Simulation summary

At the MACE-MPA-0 (machine-learned potential) level, monoclinic Ag2HgSiS3Se in No. 8 shows a bulk modulus B of 47 GPa.

According to N12, Ga3AlBN5 in R3m has a theoretical E_gap of 2.86 eV.

When V2O5 (C2/c) is measured, a = 11.964, b = 4.699, c = 5.325 Å (powder, on the paper's own axes). When V2O5 (Pmmn) is measured, the density is 3.35 g/cm³ (298 K). At the DFT-r2SCAN level, B-divanadium pentoxide in No. 15 shows a crystal density of 4.236 g/cm3, a mean nearest-neighbour (NN) spacing of 1.701 angstrom, an a of 11.88 angstrom, a b-axis lattice constant of 4.649 angstrom, a c of 5.319 angstrom and a β angle of the conventional unit cell of 103.8 °.

According to r2SCAN+rVV10, trigonal Ge3Cl4Br2 in No. 164 (cell parameters taken from Sn3Cl4Br2) has a mean nearest-neighbour (NN) spacing of 2.810 angstrom and an average distance from the Ge site to its 6 nearest neighbors of 2.824 angstrom.

According to PET-OMat-S (machine-learned potential), rhombohedral Zr2Ti2Mo3N7 (zirconium titanium molybdenum nitride) in No. 160 has a ΔH_f of -1.08 eV atom⁻¹.

According to DFT-PBEsol, RhCo2Ru2Al5 in P4/mmm has a G_H of 117.1 GPa, a Young's modulus (Voigt–Reuss–Hill average) of 295.4 GPa, a c11 of 327.6 GPa, a c12 of 147.6 GPa, a c13 of 138.8 GPa and a c33 of 348.9 GPa.

At the DFT-HSE06 level, orthorhombic Zn3STe2 in No. 24 shows a ΔH_f of -0.49 eV atom⁻¹.

According to DFT-PBEsol, tetragonal Nb3Au2 intermetallic in No. 139 ((001) plane strained biaxially by -0.5%) has a theoretical E_gap of 0.00 eV.